DFT results

DFT-LDA gives ZrTaAl2 (space group P4/mmm) a formation energy of -0.33 eV atom⁻¹.

GGA-PBEsol predicts that ScB$_{2}$C$_{2}$ (space group P4/mbm) has a formation energy of -0.42 eV atom⁻¹.

rSCAN predicts that rock-salt PbSe (space group Fm-3m) has a formation energy of -0.67 eV atom⁻¹. As measured, it has a formation enthalpy of -102.9 kJ/mol (298 K).

r²SCAN predicts that PdCu$_{2}$Sn intermetallic (space group P$\bar{6}$m2) has a formation energy of 0.09 eV atom⁻¹.

optB88-vdW gives Ti4CN2 (space group I4/mmm) (remark: doubtful: it includes the strain energy of another functional's geometry) a formation energy of -1.46 eV atom⁻¹.

GGA-PBE predicts that B2 IrAl (remark: doubtful: it includes the strain energy of another functional's geometry) has a formation energy of -0.90 eV atom⁻¹. As measured, it has a formation enthalpy of -185 kJ/mol, or -0.961 eV per atom (give or take 0.018, by direct synthesis calorimetry).

GGA-PBEsol gives scandium gallium nitride (ScGaN$_{2}$) (space group P$\bar{4}$m2) a formation energy of -1.08 eV atom⁻¹.

r2SCAN+SOC predicts that Hf$_{2}$CuAl intermetallic (space group Fm$\bar{3}$m) (remark: doubtful: it includes the strain energy of another functional's geometry) has a formation energy of -0.22 eV atom⁻¹.

RPBE gives titanium molybdenum carbide (TiMoC) (space group P3m1) (remark: doubtful: it includes the strain energy of another functional's geometry) a formation energy of -0.48 eV atom⁻¹.

DFT-LDA predicts that Ti$_{4}$V$_{2}$CN (space group P$\bar{3}$m1) (remark: doubtful: it includes the strain energy of another functional's geometry) has a formation energy of -0.68 eV atom⁻¹.

GGA-PBE gives niobium tantalum vanadium carbide (NbTaVC$_{2}$) (space group R3m) (remark: doubtful: it includes the strain energy of another functional's geometry) a formation energy of -0.54 eV atom⁻¹.

MACE-MPA-0 (machine-learned potential) predicts that VMn (space group Pm-3m) has a formation energy of -0.32 eV atom⁻¹.

PET-OMAD-S (machine-learned potential) gives magnesium silver bismuth antimonide (Mg$_{4}$Ag$_{4}$BiSb$_{3}$) (space group P$\bar{4}$3m) a formation energy of -0.22 eV atom⁻¹.

GGA-PBEsol predicts that ZnSiO$_{3}$ ilmenite has a formation energy of -2.28 eV atom⁻¹. As measured, ZnSiO3 (orthorhombic, Pbca) has a formation enthalpy of -1232 kJ/mol.

r²SCAN predicts that RuMo (space group P-3m1) has a formation energy of 0.14 eV atom⁻¹.

r²SCAN gives SrAlSi (space group P-6m2) a formation energy of -0.47 eV atom⁻¹.

r²SCAN predicts that tantalum molybdenum nitride (TaMo$_{3}$N$_{4}$) (space group P$\bar{6}$m2) has a formation energy of -0.70 eV atom⁻¹.

GGA-PBE gives platinum antimonide (Pt$_{7}$Sb) (space group Fm$\bar{3}$m) a formation energy of -0.09 eV atom⁻¹.

GGA-PBEsol predicts that CuAl2-type Ta$_{2}$Ni has a formation energy of -0.25 eV atom⁻¹.

GGA-PBEsol gives Ca$_{4}$Te$_{3}$Se (space group Pm$\bar{3}$m) a formation energy of -1.72 eV atom⁻¹.

SCAN predicts that rock-salt AgI has a formation energy of -0.34 eV atom⁻¹. In the lab, AgI (hexagonal, P63mc) shows a formation enthalpy of -14.9 kcal/mol.

GGA-PBEsol predicts that TiAl2B6 (space group R-3m) has a formation energy of -0.36 eV atom⁻¹.

GGA-PBE predicts that WTiCSi (space group Pmm2) (remark: doubtful: it includes the strain energy of another functional's geometry) has a formation energy of -0.16 eV atom⁻¹.

PET-OMat-S (machine-learned potential) predicts that tantalum vanadium carbide (TaVC) (space group P3m1) has a formation energy of -0.53 eV atom⁻¹.